* Sn₂RbCsO₃ (space group R-3m), at 4.5 GPa: r2SCAN+rVV10 atomic volume 21.5 Å3/atom
* BaNa₂SiTe₄ (space group I-42m), on the lattice of Na2BaSiSe4: SCAN calculated minimum direct band gap 1.061 eV
* Te₄As₃PI₄ (space group P3m1): HSE06+D3 atomic volume 31.1 Å3/atom
* InRh₄HfMg₂ (space group P4/mmm): PET-OMat-S (machine-learned potential) B0 144 GPa
* TiPdIn (space group P63/mmc): SCAN+rVV10 DOS within ~0.2 eV of EF 0.657 states/eV per atom
* HfSe (space group P6₃/mmc), on the lattice of TiSe: OFR2 DOS within ~0.2 eV of EF 0.364 states/eV per atom, ⟨vF⟩ 4.437 10⁵ m/s
* Li₂TeF₆ (space group P-31m): AFQMC atomisation energy per atom 3.744 eV atom⁻¹
* LaBa₂O₃F (space group P4/nmm): SevenNet-l3i5 (machine-learned potential) atomic volume 21.4 Å3/atom
* AuScF₆ (space group R-3): DFT-r2SCAN atomic volume 14.3 Å3/atom
* tristrontium aluminate (Sr₃Al₂O₆) (space group I4/mmm), +1.6% biaxial strain in the (001) plane: DFT-r2SCAN strain component in the direction normal to (001) -0.813 %
* Al₂GaN₃ (space group P4/nmm), -1.2% biaxial strain in the (110) plane: DFT-r2SCAN a-axis lattice constant 2.896 angstrom, c 12.19 angstrom, mass per unit volume 5.384 g/cm^3, mean NN distance 1.992 angstrom, d_min(Al–first shell) 1.973 angstrom, maximum first-shell bond length around aluminum 2.071 angstrom
* GaAuYLi (space group F-43m): MACE-MPA-0 (machine-learned potential) atomic volume 18.7 Å3/atom
* Ga₂In₅P₃As₄ (space group R3m): DFT-PBEsol polycrystalline shear modulus in the Voigt-Reuss-Hill approximation 30.87 GPa, Hill Young's modulus EH 79.48 GPa, C11 106.3 GPa, C12 41.06 GPa, C13 35.64 GPa, C33 123.2 GPa
* SnCu₅Si (space group P4/mmm): DFT-HSE06 DOS within ~0.2 eV of EF 0.247 states/eV per atom
* Zn₃S₂Te (space group Imm2): DFT-HSE06 atomic volume 22.7 Å3/atom
* AuAg₂LiNa₂C₆ (space group C2): PET-OMat-S+D3(BJ) (machine-learned potential) formation enthalpy 0.41 eV atom⁻¹
* PtV (space group P4/mmm), +2% uniaxial strain along [001]: MEAM (force field) atomic volume 14.2 Å3/atom; vs expt.: unstrained PtV (P4/mmm): volume 14.08 Å³/atom (diffraction)
* ZrCaSb (space group P4/nmm): DFT-PBEsol B0 65 GPa
* AgNa2YCl6 (space group R3): DFT-HSE06 calculated minimum direct band gap 5.434 eV
* GaAlAs2 (space group R-3m): DFT-PBEsol resistivity ρ at 300 K 32.6 μΩ cm
* Cs2SrCdCl6 (space group Fm-3m), -0.8% biaxial strain in the (110) plane: PET-OMAD-S (machine-learned potential) strain energy 0.570 meV per atom, half-trace of the in-plane stress tensor (compression negative) -0.366 GPa
* Ni₂LuSi₂ (space group I4/mmm), -1% uniaxial strain along [100]: DFT-PBEsol calculated band gap 0.00 eV
* SnGeS4 (space group I-4): DFT-PBEsol directionally averaged hole effective mass (harmonic mean) 0.568 m_0, polycrystalline shear modulus in the Voigt-Reuss-Hill approximation 9.98 GPa, Hill Young's modulus EH 24.93 GPa, C11 30.82 GPa, C12 0.14 GPa
* Mg₄Ca₄SeSTe₆ (space group Pm): optB86b-vdW effective mass of electrons 0.25 m_0